Simulation summary

HSE06@PBE predicts that Sn2K2Se5 (C2/c, #15) has a computed minimum vertical band gap of 1.782 eV.

GW (G0W0 from PBE) gives AlSc2N3 (Immm, #71) a computed minimum vertical band gap of 2.753 eV.

PBE+D3(BJ) predicts that ordered InSe0.75S0.25 (P3m1, #156) has a computed minimum vertical band gap of 0.446 eV.

PBEsol+D3 predicts that α-cristobalite-like CO2 (P4_12_12, #92) (under biaxial strain of -3.6% in the (001) plane) has a computed minimum vertical band gap of 6.812 eV.

As measured, unstrained Ga0.25Al0.75As (alloy, F-43m) has a smallest direct gap of 2.42 eV (300 K, Schottky barrier photoresponse). GW (G0W0 from PBE) gives ordered Ga0.25Al0.75As (Amm2, #38) (under biaxial strain of -2.4% in the (100) plane) a computed minimum vertical band gap of 1.661 eV.

Experiment gives unstrained SiO2 (P42/mnm) an optical gap of 8.75 eV (single crystal, 290 K, optical absorption threshold). PBE+D3(BJ) predicts that orthorhombic tridymite (SiO2) (C222_1, #20) (under biaxial strain of -2% in the (001) plane) has a computed minimum vertical band gap of 5.907 eV.

LAK gives ScGeSe2I (I-4m2, #119) (under biaxial strain of -2.4% in the (001) plane) a computed minimum vertical band gap of 0.803 eV.

In experiments on SnO2 (Pbcn), the band gap is 3.74 eV (film, optical transmission). HSE06@PBE predicts that columbite-type SnO2 has a computed minimum vertical band gap of 3.033 eV.

WC gives BiGe2SbTe5 (P3m1) a computed minimum vertical band gap of 0.388 eV.

HSE predicts that tetragonal PbTiO3 (P4mm) has a computed minimum vertical band gap of 3.815 eV.

GW (G0W0 from PBEsol) gives In2ScGaN4 (Cm, #8) a computed minimum vertical band gap of 2.165 eV.

In the lab, unstrained ZrO2 (monoclinic, P21/c) shows a smallest direct gap of 5.3 eV (electron energy loss spectroscopy). PBE0@PBE gives monoclinic ZrO2 (P2_1/c, #14) (+1.6% equibiaxial strain in (010), other strain components zero) a computed minimum vertical band gap of 6.409 eV.

HSE06@PBE predicts that Cs2O6IBr (Cm) has a computed minimum vertical band gap of 4.441 eV.

GGA-PBE predicts that WTiO5 (I4mm, #107) has a computed minimum vertical band gap of 0.685 eV.

Experimentally, CdTe (F-43m) has a band gap of 1.5 eV (zinc blende). GGA-PBE predicts that CdTe has a computed minimum vertical band gap of 0.615 eV.

r²SCAN predicts that In2GeSiO7 (Cm) (+3% biaxial strain in the (001) plane) has a computed minimum vertical band gap of 2.856 eV.

HSE predicts that Pb5SSe2Te2 (R3m) (+2.4% biaxial strain in the (0001) plane, other dimensions held) has a computed minimum vertical band gap of 0.981 eV.

GGA-PBE gives YLaO3 (P3m1, #156) (+3% equibiaxial strain in (0001), other strain components zero) a computed minimum vertical band gap of 4.196 eV.

r²SCAN predicts that TiPbO2Se (P4/mmm, #123) (remark: doubtful: the gap is so narrow that the bands may be crossed or inverted) has a computed minimum vertical band gap of 0.103 eV.

GGA-PBEsol gives Cd4SSeTe2 (R3m, #160) (+4.5% equibiaxial strain in (0001), other strain components zero) (remark: doubtful: the gap is so narrow that the bands may be crossed or inverted) a computed minimum vertical band gap of 0.021 eV.

In experiments on unstrained Si (Cmcm), the smallest direct gap is 1.39 eV (powder, optical absorption edge). HSE predicts that open-framework Si (Si24) (Cmcm) (-0.75% biaxial strain in the (001) plane) has a computed minimum vertical band gap of 1.151 eV.

r²SCAN+D3(BJ) gives AlGa2As3 (P3m1, #156) a computed minimum vertical band gap of 1.377 eV.

As measured, unstrained YbMg2Bi2 (P-3m1) has a band gap of 0.3 eV (powder, thermal gap from Arrhenius fit of intrinsic resistivity). r²SCAN+rVV10 predicts that YbMg2Bi2 (P-3m1) (-1.2% biaxial strain in the (0001) plane) (remark: 4f levels left out) has a computed minimum vertical band gap of 1.036 eV.

HSE predicts that Hf2SrBaO6 (P4/mmm, #123) has a computed minimum vertical band gap of 5.503 eV.